[vdW-DF-cx] B1 AgF: computed band-gap energy = 0.00 eV [experimental value: band gap 2.8 eV (rocksalt, indirect)]
[revTPSS] CsSc(SeO3)2 (Pnma, No. 62): a-axis lattice constant = 17.973 Å, b-axis lattice constant = 5.648 Å, unit cell dimension c = 7.099 Å [experimental value: a = 17.48, b = 5.604, c = 6.992 Å (298 K, diffraction, on the paper's own axes)]
[PBE] chalcopyrite ZnGeP2 (I-42d, No. 122): high-frequency relative permittivity = 12.3 [experimental value: electronic permittivity 10.07 (chalcopyrite)]
[AM05] L12 NbRh3: ΔH_f = -0.54 eV atom⁻¹
[BLYP] NaH3Se2O6 (P21/c, No. 14): ΔH_f = -0.99 eV atom⁻¹ [experimental value: formation enthalpy -1316.6 kJ/mol, or -1.1372 eV/atom (single crystal, 298.15 K, solution/reaction calorimetry)]
[SCAN] cubic Laves phase YRh2: a-axis lattice constant = 7.467 Å [experimental value: a = 7.459 Å (C15 Cu2Mg type)]
[r2SCAN+D4] orthorhombic Ag2SO4 (Fddd): a-axis lattice constant = 5.535 Å, b-axis lattice constant = 10.863 Å, unit cell dimension c = 12.548 Å [experimental value: a = 5.796, b = 10.224, c = 12.667 Å (diffraction, on the paper's own axes)]
[PBE0] Sr2ZnSn2OS6 (P-421m, No. 113), using the r²SCAN-relaxed structure: computed minimum vertical gap between the valence and conduction bands = 3.84 eV [experimental value: band gap 3.52 eV]
[r2SCAN0] kesterite Cu2ZnGeS4: ΔH_f = -0.67 eV atom⁻¹
[r2SCAN+rVV10] L12 TiRh3: a-axis lattice constant = 3.809 Å [experimental value: a = 3.823 Å (73 to 80 at% Rh, annealed 1500 C)]
[r2SCANh] orthorhombic CaTa2O6: ε(0) = 38.5 [experimental value: CaTa2O6 (phase not stated): static permittivity 21.2 (ceramic, sintered at 1600 C)]
[BEEF-vdW] Fe2B2O5 (P-1, No. 2) (remark: in its own antiferromagnetic order): total magnetic moment per atom = 0.00 μB/atom
[PBE0] AlB2-type CrB2: ΔH_f = -0.26 eV atom⁻¹ [experimental value: formation enthalpy -119 kJ/mol, or -0.412 eV per atom (at 298 K, by solute-solvent drop calorimetry)]
[PBE0] CdI2-type TiCl2: computed minimum vertical gap between the valence and conduction bands = 3.69 eV
[r2SCAN+D4] Ni3Sn-type Mg3Cd: atomic volume = 21.2 Å^3/atom
[PBEsol] A15 Zr3Au: ΔH_f = -0.40 eV atom⁻¹
[BEEF-vdW] rock-salt VN (Fm-3m, No. 225): v_L = 8.72 km/s, shear-wave speed = 4.87 km/s, Debye temperature (Θ_D) = 777 K [experimental value: Debye temperature 527 K (NaCl type, 298 K, diffraction, X-ray Debye-Waller factors)]
[rev-vdW-DF2] B1 CaTe: elastic constant C33 = 92.5 GPa, elastic constant C44 = 19.2 GPa, elastic constant C66 = 19.2 GPa
[PBEsol] defect chalcopyrite ZnGa2Se4: a-axis lattice constant = 5.505 Å, unit cell dimension c = 10.864 Å [experimental value: a = 5.496, c = 10.99 Å (thiogallate)]
[optB88-vdW] trirutile CoSb2O6: v_L = 6.71 km/s, shear-wave speed = 3.64 km/s, Debye temperature (Θ_D) = 522 K
[vdW-DF3-opt2] cubic perovskite SrGeO3: computed band-gap energy = 0.09 eV [experimental value: band gap 2.7 eV (cubic perovskite)]
[PBEsol] Ba3Er2P4S16 (Pbcn, No. 60): ΔH_f = -1.22 eV atom⁻¹
[revPBE] MgCr2O4 (Cmcm, No. 63): elastic constant C33 = 325 GPa, elastic constant C44 = 109 GPa, elastic constant C66 = 100 GPa
[BEEF-vdW] cubic LuH2: v_L = 4.26 km/s, shear-wave speed = 2.52 km/s, Debye temperature (Θ_D) = 375 K [experimental value: Debye temperature 361 K]
[revPBE] Cr2N (P-31m, No. 162): ΔH_f = -0.29 eV atom⁻¹ [experimental value: formation enthalpy -25.2 kcal/mol (298 K)]
[vdW-DF3-opt2] rock-salt SrSe: elastic constant C33 = 109 GPa, elastic constant C44 = 21.4 GPa, elastic constant C66 = 21.4 GPa
[HSE06] CsAg5Te3 (P42/mnm, No. 136): atomic volume = 28.6 Å^3/atom [experimental value: volume 27.51 Å³/atom (diffraction)]
[PBEsol] marcasite RuP2: a-axis lattice constant = 5.102 Å, b-axis lattice constant = 5.869 Å, unit cell dimension c = 2.862 Å [experimental value: a = 5.117, b = 5.891, c = 2.871 Å (diffraction, on the paper's own axes)]
[HSE06] K2Hg3Sn2S8 (Aea2): a-axis lattice constant = 19.895 Å, b-axis lattice constant = 9.970 Å, unit cell dimension c = 8.823 Å [experimental value: a = 19.563, b = 9.853, c = 8.467 Å (293 K, diffraction, on the paper's own axes)]
[revPBE+D3] InBr3 (C2/m, No. 12): ΔH_f = -0.84 eV atom⁻¹ [experimental value: formation enthalpy -429 kJ/mol, or -1.11 eV/atom (298 K)]
[r2SCAN0] zircon-type YbVO4: atomic volume = 12.7 Å^3/atom [experimental value: volume 12.87 Å³/atom (diffraction)]
[LDA] orthorhombic ZnGeN2: atomic volume = 11.0 Å^3/atom [experimental value: volume 11.40 Å³/atom (diffraction)]